beta-iron monoboride was studied in GGA-PBE, where its density of electronic states g(E) within roughly 0.2 eV on either side of the Fermi level equals 0.797 states/eV per atom, its spin polarisation near the Fermi level equals -69.97 % and its max. atomic spin moment m_s equals 1.258 μB. Experimentally, it has an ordered moment of 1.1 μB (for Fe, 4 K, magnetisation).
Within GGA-PBE, ordered PtGe₀.₅Si₀.₅ in Pmc2₁, orthorhombic ((001)-plane biaxial strain: -1.5%) is found to have a density of electronic states g(E) within roughly 0.2 eV on either side of the Fermi level of 0.247 states/eV per atom, an E_strain of 5.364 meV per atom and a mean biaxial stress (tension positive) of -3.473 GPa.